First-principles data

Calculations on BeInAlTeSe3 (space group #1) with mTASK (remark: doubtful) yield a me* of 0.28 m₀.
With LDA (VWN), we obtain for WMoPt2 (space group #123) (remark: doubtful: it includes the strain energy of another functional's geometry) an energy relative to the Pmm2 phase of 66.21 meV per atom.
Calculations on Sr2PbS4 (space group #11) with HSE06 yield a formation energy of -1.3 eV/atom.
With BLYP, we obtain for NbNiAl2 (space group #59) (remark: doubtful: it includes the strain energy of another functional's geometry) a formation energy of -0.3 eV/atom.
Calculations on Pt2IrZn (space group Cmmm) with r²SCAN yield a V/N of 14 Å³ per atom.
Calculations on TaW2CN2 (space group #5) (under 5 GPa) with PET-OMat-S (machine-learned potential) yield a V/N of 10 Å³ per atom.
Calculations on GeSi7 (space group Pmm2) (+2% uniaxial strain along [001]) with r²SCAN yield a unit-cell edge length a of 3.848 Å, a unit-cell parameter b of 7.695 Å, a c lattice constant of 5.566 Å, a ρ of 2.713 g cm⁻³, a mean distance to the closest neighbouring atom of 2.366 Å and a minimum first-shell distance around Si of 2.359 Å.
Calculations on KBaV2O6 (space group Fm-3m) with r²SCAN yield an electronic density of states near the Fermi level (within about 0.2 eV) of 0.227 states/eV per atom.
Calculations on CdHfN2 (space group #122) with r²SCAN (remark: without LO-TO splitting) yield an ω_max(Γ) of 771 cm-1.
With r²SCAN, we obtain for Cs2O8IBr (space group #119) ((001) plane strained biaxially by +1.5%) (remark: without LO-TO splitting) an ω_max(Γ) of 889 cm-1.
With rMGGAC, we obtain for Be5Pt (space group #216) (+1.12% shear, axes [001] and [110]) (remark: doubtful: the gap is so narrow that the bands may be crossed or inverted) a calculated direct band gap of 0.862 eV.
With LDA, we obtain for BaTaP2 (space group #166) a formation energy of -0.8 eV/atom.
With r²SCAN, we obtain for Mg2Zn4Se4STe (space group #1) a unit-cell edge length a of 6.670 Å, a unit-cell parameter b of 7.089 Å, a c lattice constant of 7.104 Å, a ρ of 4.478 g cm⁻³ and a mean distance to the closest neighbouring atom of 2.445 Å.
Calculations on LaPdNiZn (space group #160) with PBEsol yield an electronic density of states near the Fermi level (within about 0.2 eV) of 0.489 states/eV per atom, a mean Fermi speed of 4.398 10⁵ m/s, a G_VRH of 32.34 GPa, a modulus of elasticity (Hill average) of 86.41 GPa, a C11 of 143.7 GPa and a C12 of 65.14 GPa.
Calculations on Mg2Si (space group #189) with PBEsol yield a basal-plane ρe-ph at 300 K of 59.79 μΩ cm, a phonon resistivity ρph parallel to c at T = 300 K of 20.39 μΩ cm, a λep of 0.416 and a 300 K electron mean free path of 7.891 nm.
Calculations on PtMn (space group P4/mmm) with HSEsol yield a magnetic moment of 0.0 Bohr magnetons per atom.
With GW (G0W0@r2SCAN), we obtain for MgTe (space group Fm-3m) (at 2 GPa) a calculated band gap of 1.5 eV. In the lab, MgTe (F-43m) at ambient pressure shows a band gap of 3.5 eV (quoted in the Experimental column of Table 1).
With OFR2, we obtain for ScTa2Ru3 (space group #123) a formation energy of -0.5 eV/atom.
Calculations on CrAu5 (space group #12) with r²SCAN (remark: not the ground state) yield a magnetic moment of 0.7 Bohr magnetons per atom.
With HSE06, we obtain for Sr2RuZnO6 (space group #87) a highest spin moment of any atom of 1.165 μB.
Calculations on Zn2STe (space group #115) with MN12-L yield a calculated direct band gap of 1.213 eV.
With r2SCAN+D3(BJ), we obtain for 2H-CrS2 (space group #194) (+1.8% shear, axes [11-20] and [0001]) (remark: without LO-TO splitting) an ω_max(Γ) of 523 cm-1.
Calculations on L12 MgAl3 with HSE06 (remark: doubtful) yield a mean Fermi speed of 14.76 10⁵ m/s.
Calculations on Ba6InGaO10 (space group #121) with HSE06 yield a formation energy of -2.1 eV/atom.
Calculations on SrCo3Al2 (space group #191) with vdW-DF-cx yield a magnetic moment of 0.3 Bohr magnetons per atom.
With HSE06, we obtain for Mg5STe4 (space group I-4) a Debye temperature from elastic constants of 217.0 K.
With r²SCAN, we obtain for Hf2MoIn (space group #65) a unit-cell edge length a of 4.876 Å, a unit-cell parameter b of 4.879 Å, a c lattice constant of 6.710 Å, a ρ of 11.81 g cm⁻³, a mean distance to the closest neighbouring atom of 2.913 Å and a mean separation ⟨d⟩ between indium and its 14 closest neighbors of 3.215 Å.
With PBEsol, we obtain for Sc4SnN2Se (space group P-6m2) a bulk modulus of 125 GPa.
With rVV10, we obtain for MgGeO3 (space group #11) a bulk modulus of 63 GPa. As measured, MgGeO3 (ilmenite structure, R-3) has a bulk modulus of 187 GPa (isothermal, pressure derivative assumed 4, static compression).
With PET-OMat-S (machine-learned potential), we obtain for GaAl2N3 (space group P3m1) (-2% biaxial strain in the (0001) plane) an E_strained − E_unstrained of 12.92 meV per atom and a ⟨σ∥⟩ (tension positive) of -9.713 GPa.
With PBEsol, we obtain for K2SnSe3 (space group #2) ((001) plane strained biaxially by -1.5%) a static k value of 9.
Calculations on CaAsPN4 (space group #9) with r2SCAN50+SOC yield a calculated band gap of 7.6 eV.